Calculated properties

Q: What does r²SCAN give for ZrPtSn (space group No. 62)?
A: The total magnetic moment per atom is 0.00 μB per atom.

Q: What does HSE06 give for Ba<sub>5</sub>Sb<sub>4</sub> (space group No. 64)?
A: The computed band gap E<sub>g</sub> is 0.73 eV.

Q: What does r²SCAN give for Mg<sub>3</sub>Ag<sub>8</sub>Ga<sub>5</sub> (space group No. 221)?
A: The shear modulus of elasticity is 19 GPa and the Young modulus is 52 GPa.

Q: What does r²SCAN give for Zr<sub>5</sub>Mn<sub>5</sub>Si<sub>5</sub>H<sub>3</sub> (space group No. 59)?
A: The atomic volume is 13.4 Å3/atom.

Q: What does r²SCAN give for ScFeGa<sub>5</sub> (space group No. 123)?
A: The total magnetic moment per atom is 0.00 μB per atom.

Q: What does r²SCANh give for CuZnGaSe<sub>3</sub> (space group No. 8)?
A: The atomic volume is 22.1 Å3/atom.

Task: estimate the r²SCAN result for TmMn<sub>6</sub>GaGe<sub>5</sub> (space group No. 119) (remark: 4f levels left out).
Answer: computed band gap E<sub>g</sub> 0.00 eV

Q: What does r²SCAN give for Fe<sub>2</sub>Os (space group No. 164)?
A: The enthalpy of formation is 0.09 eV per atom.

Q: What does r²SCAN give for BaO (barium oxide) (space group No. 160)?
A: The shear modulus of elasticity is 23 GPa and the Young modulus is 64 GPa.
Measurements on BaO (rock salt, Fm-3m) find a shear modulus of 36.7 GPa (280 K, adiabatic, Hill average of single-crystal constants, ultrasonic pulse).

Task: estimate the r²SCAN result for Ru<sub>2</sub>P<sub>2</sub>O<sub>7</sub> (space group No. 162).
Answer: total magnetic moment per atom 0.00 μB per atom

Task: estimate the r²SCAN+rVV10 result for Li4SnS4 (space group I-42m).
Answer: enthalpy of formation -1.13 eV per atom

Q: What does r²SCAN+U+rVV10 give for MnO (space group P42/mnm)?
A: The maximum on-site magnetic moment is 3.97 μB, the J<sub>s</sub> is 0.00 T and the ferromagnetic stabilization energy relative to the lowest competing magnetic order is -132 meV per magnetic atom.
In the lab, MnO (rock-salt, Fm-3m) shows an ordered moment of 4.7 μB (for Mn).

Q: What does r²SCAN+U+rVV10 give for WBrCl<sub>2</sub> (space group No. 12)?
A: The enthalpy of formation is -0.94 eV per atom.

Task: estimate the PBEsol result for V3Fe2Ge3B (space group P63/mcm) (remark: the magnetic order is undecided).
Answer: maximum on-site magnetic moment 1.66 μB, J<sub>s</sub> 0.00 T, Fermi-level spin polarization magnitude 0.0 % and ferromagnetic stabilization energy relative to the lowest competing magnetic order -3 meV per magnetic atom

Task: estimate the r²SCAN+U result for CsFe<sub>2</sub>F<sub>7</sub> (space group No. 63).
Answer: total magnetic moment per atom 0.00 μB per atom

Task: estimate the r²SCAN result for Ca<sub>2</sub>HgSn (space group No. 225).
Answer: atomic volume 27.9 Å3/atom

Task: estimate the r²SCAN+rVV10 result for Na3MnNH2 (space group P4/nmm).
Answer: maximum on-site magnetic moment 3.26 μB, J<sub>s</sub> 0.00 T and ferromagnetic stabilization energy relative to the lowest competing magnetic order -574 meV per magnetic atom

Q: What does r²SCAN+U give for CoPa<sub>2</sub>O<sub>6</sub> (space group No. 164)?
A: The shear modulus of elasticity is 66 GPa and the Young modulus is 177 GPa.

Task: estimate the r²SCAN+rVV10 result for YbSO4 (space group Cmcm).
Answer: total magnetic moment per atom 0.00 μB per atom

Task: estimate the a Pourbaix diagram (r²SCAN+U, with tabulated energies of ions and oxides) result for LiMnO(AsO<sub>4</sub>) (space group No. 2).
Answer: maximum fraction of atoms other than O and H dissolved or released as gas at pH 0 between 1.23 and 1.8 V 100 %, Pilling–Bedworth ratio for the O-containing solids formed at the material's least stable point from 1.23 to 1.8 V at pH 0 0.0 and max. ΔG<sub>pbx</sub> (pH 0, 1.23 to 1.8 V) 0.23 eV per atom

Q: What does r²SCAN+rVV10 give for Rb2Cd2O3 (space group P21/c)?
A: The D<sub>calc</sub> is 5.52 g/cm³, the formation energy with respect to competing phases is 2 meV per atom and the E<sub>coh</sub> is 3.14 eV per atom.

Task: estimate the HSE06 result for ordered Rb<sub>0.5</sub>K<sub>0.5</sub>O (space group No. 44).
Answer: computed min. direct gap 3.71 eV

Task: estimate the r²SCAN+U result for Y<sub>3</sub>Mn<sub>2</sub>As<sub>2</sub>F<sub>7</sub> (space group No. 71).
Answer: total magnetic moment per atom 0.00 μB per atom

Task: estimate the r²SCAN result for ScCoSn (space group No. 186).
Answer: enthalpy of formation -0.42 eV per atom

Task: estimate the r²SCAN linear response, mean field result for Cs<sub>2</sub>NiF<sub>5</sub> (space group No. 123) (transition: Néel).
Answer: Néel temperature in the mean-field approximation (linear response) 331 K

Q: What does PBE give for Pr<sub>2</sub>O<sub>2</sub>Se (praseodymium oxyselenide) (space group No. 164) (remark: 4f moments left out)?
A: The total magnetic moment per atom is 0.00 μB per atom.

Task: estimate the r²SCAN result for NaMnFeAs<sub>2</sub> (space group No. 131).
Answer: total magnetic moment per atom 0.00 μB per atom

Q: What does r²SCAN+rVV10 give for ZnSi(OH)6 (space group P1)?
A: The total magnetic moment per atom is 0.00 μB per atom.

Task: estimate the r²SCAN+rVV10 result for KScS<sub>2</sub> (space group No. 194).
Answer: D<sub>calc</sub> 2.71 g/cm³ and E<sub>coh</sub> 4.88 eV per atom

Q: What does r²SCAN0 give for RbB<sub>2</sub>F<sub>7</sub> (space group No. 8)?
A: The atomic volume is 15.9 Å3/atom.

Q: What does HSE06 give for Li<sub>4</sub>BaTe<sub>3</sub> (space group No. 63)?
A: The computed band gap E<sub>g</sub> is 2.80 eV.

Q: What does r²SCAN+U give for AlCrSbO6 (space group P42nm)?
A: The enthalpy of formation is -2.28 eV per atom.